Simulation summary

| formula | space group | system | method | remark | result | expt. |
|---|---|---|---|---|---|---|
| Tl$_{2}$CdSnSe$_{4}$ | I-42m, No. 121 | cell and ions relaxed in r2SCAN+rVV10 | G0W0 from r2SCAN, plus r2SCAN's shift by spin-orbit coupling | - | theoretical lowest direct bandgap 1.33 eV | band gap 1.39 eV (optical) |
| LiF | Fm-3m | - | r2SCAN+rVV10 | - | elastic stiffness coefficient c$_{33}$ 147 GPa; elastic stiffness coefficient c$_{44}$ 68.2 GPa; elastic stiffness coefficient c$_{66}$ 68.2 GPa | C44 63.2 GPa (cubic, single crystal, 298 K) |
| NaYbS2 | R-3m | - | B3LYP | - | volume 22.8 Å3/atom | volume 22.07 Å³/atom (diffraction) |
| InVO4 | Cmcm | - | rVV10 | - | elastic stiffness coefficient c$_{33}$ 137 GPa; elastic stiffness coefficient c$_{44}$ 43.1 GPa; elastic stiffness coefficient c$_{66}$ 32.5 GPa | - |
| calciotantite (CaTa$_{4}$O$_{11}$) | - | - | PBE | - | theoretical VBM–CBM gap 3.60 eV | band gap 4.4 eV (powder) |
| potassium metavanadate | Pbcm, No. 57 | - | r2SCAN | - | ΔE$_{f}$ -2.54 eV atom⁻¹ | formation enthalpy -1170 kJ/mol (orthorhombic) |
| LuCoC$_{2}$ | Amm2, No. 38 | - | revPBE+D3 | - | ΔE$_{f}$ -0.36 eV atom⁻¹ | - |
| lithium metasilicate | Cmc2$_{1}$, No. 36 | single point on the r2SCAN geometry | G0W0 and the Bethe-Salpeter equation, for the lowest exciton, which may be dark or indirect | estimated for the indirect exciton, with the direct one at 8.12 eV | theoretical optical band gap 7.77 eV | - |
| Mn5Si3-type pentatitanium trisilicide | - | - | LDA | - | magnetic moment per atom 0.00 μB/atom | - |
| tetragonal ADA (ammonium dihydrogen arsenate) | - | - | rVV10 | - | length of lattice vector a 7.653 Å; cell length c 7.723 Å | a = 7.7, c = 7.716 Å (KDP type, 298 K) |
| reedmergnerite (NaSi$_{3}$BO$_{8}$) | - | - | HSE06, Reuss's bound, as under hydrostatic pressure | - | bulk elastic modulus 67 GPa | bulk modulus 69.8 GPa (triclinic feldspar, B ordered in T1o, single crystal, 300 K, high-pressure single-crystal X-ray diffraction) |
| CdCl2-type nickel chloride | - | - | rVV10 | in its own antiferromagnetic order | magnetic moment per atom 0.00 μB/atom | - |
| orthorhombic dicobalt silicide | - | - | PBE+D3 | - | Co spin moment 0.33 μB | - |
| NaInO2 | R-3m | - | revPBE | - | length of lattice vector a 3.308 Å; cell length c 16.852 Å | a = 3.235, c = 16.35 Å (CsCl2I type) |
| perovskite gadolinium manganite | - | - | revPBE | - | Gd spin moment 6.79 μB; Mn spin moment 3.17 μB | - |
| h-holmium manganite | - | - | LDA | - | ΔE$_{f}$ -2.93 eV atom⁻¹ | - |
| Nb2SnC MAX phase | P63/mmc | - | r2SCAN+rVV10 | - | bulk elastic modulus 176 GPa | bulk modulus 180 GPa (211 MAX phase, hexagonal, powder, 300 K, high-pressure synchrotron XRD in DAC) |
| RuGa$_{2}$ | Fddd, No. 70 | - | AM05 | - | volume 13.8 Å3/atom | - |
| mullite-type BiMn$_{2}$O$_{5}$ | - | - | rVV10 | - | length of lattice vector a 7.567 Å; b 8.668 Å; cell length c 5.795 Å | a = 7.54, b = 8.534, c = 5.766 Å (diffraction, on the paper's own axes) |
| Ta$_{2}$AlC MAX phase | P6$_{3}$/mmc, No. 194 | - | revPBE+D3 | without LO-TO splitting | highest Γ-point phonon frequency 686 cm^-1 | - |
| Tl$_{2}$Hg$_{3}$Te$_{4}$ | C2/c, No. 15 | - | revPBE+D3 | - | volume 31.0 Å3/atom | volume 31.42 Å³/atom (293 K, diffraction) |
| Ba$_{5}$In$_{4}$Te$_{4}$S$_{7}$ | Imm2, No. 44 | - | LDA | - | length of lattice vector a 4.314 Å; b 38.201 Å; cell length c 7.205 Å | a = 4.376, b = 39.11, c = 7.345 Å (293 K, diffraction, on the paper's own axes) |
| orthorhombic palladium diselenide | - | - | HSE06 | - | theoretical VBM–CBM gap 1.59 eV | band gap 0.4 eV (orthorhombic, polycrystal, thermal gap, p-type) |
| monazite neodymium phosphate | - | - | r2SCAN | - | elastic stiffness coefficient c$_{33}$ 202 GPa; elastic stiffness coefficient c$_{44}$ 57.4 GPa; elastic stiffness coefficient c$_{66}$ 54.6 GPa | - |